Calculated properties

HSE06@PBE gives the (10-10) surface of wurtzite aluminum nitride (d<sub>slab</sub> = 16.2 Å) a calculated bandgap energy of 4.04 eV. As measured, bulk AlN (wurtzite, P63mc) has a band gap of 6.1 eV (0 K). HSE06@PBE gives ordered Cd<sub>0.5</sub>Zn<sub>0.5</sub>Se in P3m1 a calculated bandgap energy of 1.55 eV. Experiment gives Cd0.5Zn0.5Se (alloy, F-43m) a band gap of 2.1 eV (experimental value quoted from Adachi's 2009 compilation). HSE06@PBE gives the (001) surface of InCl (indium(I) chloride) in Cmcm (d<sub>slab</sub> = 13.4 Å) a calculated bandgap energy of 2.31 eV. PBE predicts that the (11-20) surface of ordered PbS<sub>0.6</sub>Se<sub>0.4</sub> in R-3m (d<sub>slab</sub> = 8.5 Å) has a calculated bandgap energy of 1.18 eV. rev-vdW-DF2 predicts that BiSbSeS2 in R3m has a calculated bandgap energy of 0.30 eV. PBE gives ordered CdSe<sub>0.5</sub>S<sub>0.5</sub> in P-4m2 a calculated bandgap energy of 0.70 eV. HSE06@PBE predicts that the (010) surface of monoclinic hafnium oxide (d<sub>slab</sub> = 7.7 Å) has a calculated bandgap energy of 3.35 eV. Experimentally, bulk HfO2 (monoclinic, P21/c) has a band gap of 5.7 eV. RPBE predicts that Sc2AlN3 in C2/c has a calculated bandgap energy of 0.55 eV. HSE06@PBE gives GeSiS<sub>2</sub>O<sub>2</sub> in C2 a calculated bandgap energy of 3.90 eV. rev-vdW-DF2 predicts that KSbSe2 in P2/c has a calculated bandgap energy of 1.03 eV. HSE06@PBE gives the (11-20) surface of AlGaO<sub>3</sub> in R3c (d<sub>slab</sub> = 4.9 Å) a calculated bandgap energy of 3.84 eV. In experiments on AlGaO3 (alloy, R-3c), the band gap is 6.45 eV (film, XPS energy-loss onset). LDA predicts that the (110) surface of thortveitite-type In2Ge2O7 in C2/m (5.3 Å film) has a calculated bandgap energy of 1.32 eV. As measured, bulk In2Ge2O7 (C2/m) has a band gap of 4.43 eV. HSE06 predicts that ordered Hf<sub>0.75</sub>Ti<sub>0.25</sub>S<sub>2</sub> in P2/m has a calculated bandgap energy of 1.41 eV. HSE06@PBE predicts that a sheet of ZrPtS2Se2 in Pm (2 layers) has a calculated bandgap energy of 0.87 eV. PBEsol+U gives tetragonal lead titanate in P4mm a calculated bandgap energy of 2.34 eV. PBE0@PBE predicts that a thin film exposing the (11-20) face of ordered Hg<sub>0.4</sub>Zn<sub>0.6</sub>S (with a thickness of about 8 Å, orientation given in the ordered crystal's own axes) has a calculated bandgap energy of 3.15 eV. HSE06 gives the (100) surface of ordered AlP<sub>0.2</sub>As<sub>0.8</sub> in I-4m2 (d<sub>slab</sub> = 6.0 Å) a calculated bandgap energy of 0.88 eV. HSE06 predicts that the (100) surface of rutile tin dioxide in P4<sub>2</sub>/mnm (d<sub>slab</sub> = 9.7 Å) has a calculated bandgap energy of 2.88 eV. Measurements on SnO2 (P42/mnm) find a band gap of 3.5 eV (n-type electrode). HSE06@PBE predicts that a (010) film of Hg2ZnTe3 (about 13 Å thick ({110} on the underlying cubic axes)) has a calculated bandgap energy of 1.42 eV. r²SCAN predicts that the (11-20) surface of Ge<sub>5</sub>Si<sub>2</sub>C<sub>3</sub> in R3m (d<sub>slab</sub> = 3.5 Å) has a calculated bandgap energy of 0.00 eV. PBEsol gives the (100) surface of α-cristobalite-like carbon dioxide (d<sub>slab</sub> = 4.0 Å) a calculated bandgap energy of 4.71 eV. LDA gives the (110) surface of TiMoGe2Si2 in F222 (8.4 Å film) a calculated bandgap energy of 0.00 eV. LDA predicts that a nanosheet of rhombohedral antimony selenide (3 ML) (remark: doubtful: the gap is so narrow that the bands may be crossed or inverted) has a calculated bandgap energy of 0.11 eV. As measured, bulk Sb2Se3 (orthorhombic, Pnma) has a band gap of 1.2 eV (0 K, approximate). HSE06@PBE predicts that the (010) surface of Ta2O5 in Cmmm (19.7 Å film) has a calculated bandgap energy of 2.79 eV. In experiments on bulk Ta2O5 (phase not stated), the band gap is 4.0 eV.